Computed values

Ca₂Fe₂TaN₅ in Pbam, No. 55; r²SCAN; calculated least direct gap: 0.96 eV
LiRhS₂ in P3m1, No. 156; r2SCANh; calculated band gap: 2.05 eV
ScMn₃P₃ in P3̄1m, No. 162; r2SCAN+rVV10; formation energy: -0.81 eV/atom
low tridymite (SiO₂) in Cc, No. 9; PBE0; calculated least direct gap: 8.20 eV; density: 2.16 g/cm³; energy above competing phases: -374 meV/atom; vs experiment: SiO2 (P42/mnm): optical gap 8.75 eV (single crystal, 290 K, optical absorption threshold); SiO2 (amorphous, fused quartz fiber): density 2.2 g/cm³
BeGeN₂ in I4̄2d, No. 122; r²SCAN; volume: 9.2 Å³/atom
SrCuAsF7 in P-1; r²SCAN; calculated band gap: 1.91 eV
Sc₄Ni₁₈Si₁₃ in C2/m, No. 12, no spin; r²SCAN; density: 6.13 g/cm³; cohesive energy: 5.26 eV/atom; states at Fermi level: 0.422 per eV per atom
HgF₂ in Cmce, No. 64; r²SCAN; formation energy: -1.59 eV/atom; vs experiment: HgF2 (fluorite (C1), Fm-3m): formation enthalpy -422.6 kJ/mol (298.15 K)
Cr₂VO₅ in P2₁/c, No. 14; r2SCAN+U; density: 5.00 g/cm³; energy above competing phases: 26 meV/atom
SbAs in Pbam, No. 55; r2SCAN with spin-orbit coupling; band gap by r2SCAN with spin-orbit coupling: 0.00 eV
Zn₂Co₃MoS₈ in P4̄3m, No. 215; HSE; calculated band gap: 1.31 eV
Cs₂TlNiICl₅ in I4/mmm, No. 139; r2SCAN+rVV10; volume: 30.3 Å³/atom
Mn3GeB in Pm-3m; r²SCAN; volume: 13.8 Å³/atom
CoMn₂S₃ in Cmc2₁, No. 36; r2SCAN+rVV10; net magnetic moment: 0.00 μB/atom
Li4CuTiSi2O9 in P4mm; r²SCAN; density: 3.14 g/cm³; cohesive energy: 5.50 eV/atom
SrMoO₃ in Imma, No. 74; HSE; calculated band gap: 0.81 eV